Simulation summary

| formula | symmetry | system | expt. | functional | remark | highest zone-center phonon frequency [cm⁻¹] |
|---|---|---|---|---|---|---|
| wurtzite indium(III) arsenide | P6$_{3}$mc | +1.5% biaxial strain in the (0001) plane | InAs (P63mc): highest zone-centre phonon = 217.2 cm⁻¹ (nanostructure, 78 K, Raman scattering) | GFN1-xTB (tight binding) | without LO-TO splitting | 227 |
| Pb$_{2}$FeTaO$_{6}$ (lead iron tantalate) | P4/mmm | - | - | DFT-PBEsol | not the ground state; without LO-TO splitting | 662 |
| GaInPSb | Pmm2 | - | - | PBEsol+D3(BJ) | without LO-TO splitting | 316 |
| AlInN$_{8}$Y$_{6}$ | C2/m | +1.5% uniaxial strain along [100], other dimensions held | - | DFT-PBEsol | without LO-TO splitting | 592 |
| AlH$_{6}$La | R-3m | - | - | DFT-PBE | without LO-TO splitting | 1617 |
| GaSb | P4/mmm | at 1.5 GPa | GaSb (zinc blende, F-43m) at ambient pressure: highest zone-centre phonon = 225.6 cm⁻¹ (Raman scattering) | DFT-PBEsol | without LO-TO splitting | 114 |
| rock salt magnesium telluride | - | - | MgTe (phase not stated): zone-centre TO phonon = 235 cm⁻¹ (300 K, Raman spectroscopy) | MACE-MPA-0 (machine-learned potential) | without LO-TO splitting | 107 |
| tetragonal hafnium dioxide | - | -0.5% uniaxial strain along [001] | unstrained HfO2 (P21/c): highest zone-centre phonon = 773 cm⁻¹ (Raman scattering) | DFT-PBE | without LO-TO splitting | 658 |
| Mg$_{3}$SeTe$_{2}$ | Imm2 | +2.25% biaxial strain in the (010) plane, other dimensions held | - | CHGNet 0.3.0 (machine-learned potential) | without LO-TO splitting | 237 |
| B11 ZrAg | P4/nmm | -1.5% biaxial strain in the (100) plane, other dimensions held | - | DFT-r2SCAN | without LO-TO splitting | 221 |
| Hg$_{2}$Mg$_{2}$STe$_{3}$ | Pmm2 | - | - | PET-OMat-S (machine-learned potential) | without LO-TO splitting | 326 |
| MoSeTe | P-3m1 | +2% biaxial strain in the (0001) plane | - | PET-OMAD-S+D3(BJ) (machine-learned potential) | without LO-TO splitting | 320 |
| gray antimony (Sb) | - | +2.25% biaxial strain in the (0001) plane, other dimensions held | unstrained Sb (A7 (Sb-I), R-3m): highest zone-centre phonon = 149.8 cm⁻¹ (300 K, Raman spectroscopy) | PET-MAD-S 1.6 (machine-learned potential) | without LO-TO splitting | 156 |
| hexagonal gallium(III) nitride | - | - | highest zone-centre phonon = 692 cm⁻¹ (300 K, inelastic x-ray scattering) | PBE+D3 | without LO-TO splitting | 665 |
| Ba2AlNbO6 | P4/mmm | - | - | DFT-PBEsol | without LO-TO splitting | 684 |
| anatase-type SnO2 | I41/amd | - | SnO2 (rutile, P42/mnm): highest zone-centre phonon = 777 cm⁻¹ (single crystal, B2g mode) | PET-OMAD-S+D3(BJ) (machine-learned potential) | without LO-TO splitting | 733 |
| zinc-blende AlP | F-43m | - | zone-centre TO phonon = 54.6 meV (300 K) | DFT-PBEsol | without LO-TO splitting | 434 |
| HfN$_{3}$TiZr | P3m1 | - | - | SevenNet-l3i5 (machine-learned potential) | without LO-TO splitting | 551 |
| Au$_{2}$GeLa$_{2}$Sn | P3m1 | - | - | PET-MAD-S 1.6 (machine-learned potential) | without LO-TO splitting | 178 |
| CGe$_{7}$Sn$_{8}$ | F-43m | - | - | PET-OMat-S (machine-learned potential) | without LO-TO splitting | 406 |
| ordered In$_{0.5}$Ga$_{0.5}$Se | - | ultrathin sheet | - | MACE-MPA-0 (machine-learned potential) | without LO-TO splitting | 249 |
| 2H-tantalum(IV) sulfide | - | - | highest zone-centre phonon = 400 cm⁻¹ (2H, Raman spectroscopy) | r²SCAN+rVV10 | without LO-TO splitting | 405 |
| N$_{3}$NbTa$_{2}$ | P-3m1 | - | - | PET-OMat-S (machine-learned potential) | without LO-TO splitting | 538 |
| NaPSn | P6$_{3}$mc | - | - | DFT-r2SCAN | without LO-TO splitting | 324 |
| PbSSeSn | P4/mmm | +2% uniaxial strain along [110] | - | PET-OMat-S (machine-learned potential) | without LO-TO splitting | 95 |
| ordered Hg$_{0.5}$Mg$_{0.5}$Se | P3m1 | - | - | DFT-PBEsol | without LO-TO splitting | 270 |
| Cd$_{3}$SeTe$_{2}$ | P-3m1 | - | - | DFT-PBEsol | without LO-TO splitting | 136 |
| 3R-copper indium oxide | - | +1.5% biaxial strain in the (11-20) plane | unstrained CuInO2 (3-layer polytype, R-3m): highest zone-centre phonon = 678 cm⁻¹ (powder, Raman) | DFT-PBE | without LO-TO splitting | 593 |
| ordered CdS0.25Se0.25Te0.5 | Pm, no. 6 | - | - | PET-OMat-S (machine-learned potential) | without LO-TO splitting | 242 |
| Co$_{3}$Ni$_{2}$Si$_{10}$ | C2/m | - | - | DFT (LDA) | without LO-TO splitting | 419 |
| BiInPd$_{4}$ | P-6m2 | - | - | PET-OMat-S (machine-learned potential) | without LO-TO splitting | 172 |
| 1T-hafnium diselenide | - | - | - | optB88-vdW | without LO-TO splitting | 209 |